PBEsol gives the W-Mo compound WMo2 in P-3m1 (under uniaxial strain of +2.4% in the [0001] direction) a density of states within about 0.2 eV of the Fermi level of 0.553 states/eV per atom, a mean Fermi velocity of 7.639 10⁵ m/s, an energy relative to the unstrained cell of 7.861 meV/atom and a uniaxial stress, positive in tension of 6.937 GPa. PBE+D3 gives aluminum chloride (AlCl3) in C2/m a volume of 22.6 Å³ per atom. When AlCl3 (C2/m) is measured, the volume is 22.09 Å³/atom (diffraction). PBEsol gives MoAg6 in Fm-3m (on the lattice of MoHg6) (remark: doubtful) a net moment of 0.60 μB per atom. PBE predicts that SiO2 in C2 (biaxial ε∥ = -1.5%, (001) plane) has a volume of 17.2 Å³ per atom. When unstrained SiO2 (P3121) is measured, the volume is 12.62 Å³/atom (diffraction). PBE predicts that the Mo-Ir compound Mo7Ir3 in P3m1 has a volume of 15.5 Å³ per atom. r2SCAN+rVV10 predicts that Sb2S3 in R-3m has a lowest optical phonon at the zone centre (negative if imaginary) of 52.09 cm⁻¹. GLLB-SC predicts that yttrium aluminum nitride (Y2AlN3) in P-3m1 (P = 8 GPa) has a calculated band gap of 1.81 eV. vdW-DF-cx gives GaIn3Se3S in P3m1 ((0001) plane strained biaxially by +2.4%, remaining dimensions unchanged) a calculated band gap of 0.00 eV. r²SCAN gives the Ta-W-Ag compound TaW3Ag in Cm (under uniaxial strain of -2% in the [001] direction) a volume of 16.4 Å³ per atom. PET-OMAD-S (machine-learned potential) predicts that Al6N3PAs2 in Cm (under uniaxial strain of -1.5% in the [001] direction) has an energy relative to the unstrained cell of 1.405 meV/atom and a uniaxial stress, positive in tension of -1.919 GPa. PBE gives a two-dimensional (2D) nanosheet of SbNbC2 (+2.4% in-plane uniaxial strain perpendicular to the shortest lattice vector, other dimensions fixed) a mean electron mass of 0.28 electron masses. PBEsol predicts that Cu2BaPAs in P4mm has a volume of 23.0 Å³ per atom.